Crystal	Symmetry	Functional	Result	experiment
Nb3SI3Br3Cl	P3m1	r²SCAN+rVV10	Vzz(Nb) -8.28 ×10²¹ V/m²; niobium electric field gradient (EFG) asymmetry parameter 0.01; Nb NQCC (absolute value) 64.1 MHz; highest pure quadrupole resonance frequency of niobium 10.7 MHz; Vzz(S) -2.77 ×10²¹ V/m²; sulfur electric field gradient (EFG) asymmetry parameter 0.00	-
NiSb2O6	P321	HSE06	theoretical band gap 1.80 eV	NiSb2O6 (tetragonal trirutile, P42/mnm): band gap 3.2 eV (powder, nanostructure, UV-vis absorption)
Ca2Fe6P5	I4/mmm	r2SCAN	mean Bader atomic volume of calcium 13.5 Å³; mean Bader atomic volume of iron 11.4 Å³; mean Bader atomic volume of phosphorus 20.8 Å³	-
Ho2HgO4	C2/m	r2SCAN	mean Bader atomic volume of holmium 13.0 Å³; mean Bader atomic volume of mercury 21.8 Å³; mean Bader atomic volume of oxygen 13.5 Å³	-
BaMg2MnTe4	Cmcm	r²SCAN+rVV10 shifted to the HSE06 gap	index of refraction for a-polarized light (589 nm) 3.18; RI at 589 nm (along b) 3.15; refractive index at 589 nm for light polarized along c 3.23	-
Sc2Mn2Ga2C	C2/m	r2SCAN	net magnetization 0.00 μB/atom	-
Sc6C3S	P21/m	r2SCAN	N(EF) 0.33 per eV per atom	-
Sr2PdGe2	C2/m	r2SCAN	Vzz(Pd) 13.3 ×10²¹ V/m²; palladium electric field gradient (EFG) asymmetry parameter 0.22; Pd NQCC (absolute value) 212 MHz; highest pure quadrupole resonance frequency of palladium 62.9 MHz	-